| Crystal | Symmetry | System | Theory | Remark | Result | measured |
|---|---|---|---|---|---|---|
| TiZrS3Se | P3m1, trigonal | +2% uniaxial strain along [11-20], other dimensions held | r2SCAN+D3(BJ) | - | computed smallest direct gap 0.202 eV | - |
| NbVO5 | Cc | +3% uniaxial strain along [001] | PBE | doubtful | electron effective mass 1.63 electron masses | - |
| MoTiLi2O6 | R3, rhombohedral | +3% biaxial strain in the (11-20) plane | PBE | - | energy relative to the unstrained cell 10.35 meV/atom; mean in-plane stress, positive in tension 5.113 GPa | - |
| MgNb | Pm-3m, cubic | - | MACE-MPA-0 (machine-learned potential) | without LO-TO splitting | highest zone-center phonon 295 cm⁻¹ | - |
| MgCaCl4 | C2/m, monoclinic | - | PBE+D3(BJ) | - | hole mass (harmonic mean over directions) 1.279 m_e; shear modulus (Hill average) 10.73 GPa; Young's modulus (Hill average) 27.13 GPa | - |
| NbZrHfN3 | I4mm, tetragonal | - | PBEsol | - | lattice constant a 3.162 Å; lattice constant c 13.48 Å; density 9.973 g/cm³; mean distance to the nearest neighbour 2.204 Å; shortest distance from Zr to its first shell of neighbours 2.188 Å; longest distance from Zr to its first shell of neighbours 2.331 Å | - |
| SnCoNa2O4 | C2/m, monoclinic | -2% biaxial strain in the (001) plane | r2SCAN+rVV10 | doubtful | hole mass (harmonic mean over directions) 5.436 m_e | - |
| MnPb3Se2Te2 | Pm | - | r2SCAN | not the ground state | hole mass (harmonic mean over directions) 0.235 m_e; largest spin moment on one atom 4.383 μB | - |
| Ru2WNb2Ta | P4mm, tetragonal | - | r2SCAN | - | density of states within about 0.2 eV of the Fermi level 0.803 states/eV per atom | - |
| VFeO4 | F222, orthorhombic | - | r2SCAN | - | density of states within about 0.4 eV of the Fermi level 0.119 states/eV per atom; largest spin moment on one atom 3.666 μB | VFeO4 (P-1): ordered moment = 4.51 μB (for Fe, the largest of three sites, along the ellipse's major axis, at 2 K, by neutron diffraction) |
| Ni3PdSi4 | Pm, monoclinic | - | PET-OMat-S (machine-learned potential) | - | shear modulus (Hill average) 61.43 GPa; Young's modulus (Hill average) 163.1 GPa | - |
| Mg2SSe | P-4m2 | -1.6% uniaxial strain along [001] | LDA | - | volume 24.0 Å³ per atom | - |
| ScInYN3 | C2/m | - | PET-OMat-S (machine-learned potential) | - | volume 13.2 Å³ per atom | - |
| MnSrCO2 | Pmmm, orthorhombic | +2% uniaxial strain along [100] | r2SCAN | - | density of states within about 0.4 eV of the Fermi level 0.143 states/eV per atom; largest spin moment on one atom 2.666 μB | - |
| Ti3ZrSi4 | P2_1/m, monoclinic | +2.25% uniaxial strain along [010] | r2SCAN | doubtful: the average over energy may be far from the value at the Fermi level itself, and can even change the other way | density of states within about 0.4 eV of the Fermi level 0.360 states/eV per atom | - |
| TiHfN2 | P-6m2, hexagonal | - | PET-OMAD-S (machine-learned potential) | - | formation energy -1.86 eV per atom | - |